In the lab, MnNi2Sb (Fm-3m) shows a saturation moment per atom of 0.805 μB (low-temperature magnetization). According to LDA (VWN), Heusler MnNi₂Sb has a total magnetic moment per atom of 0.97 Bohr magnetons per atom.

At the v2-sregTM level, rutile vanadium(IV) oxide (-0.75% (110) biaxial strain) shows a total magnetic moment per atom of 0.33 Bohr magnetons per atom.

According to LDA+U, trigonal NaFeO₆Br in P312 (cell parameters taken from NaFeO₆I) has a total magnetic moment per atom of 0.22 Bohr magnetons per atom.

At the HSE12s level, Sr2Cr2OSe2F2 in I4/mmm (at 12 GPa) shows a total magnetic moment per atom of 0.89 Bohr magnetons per atom.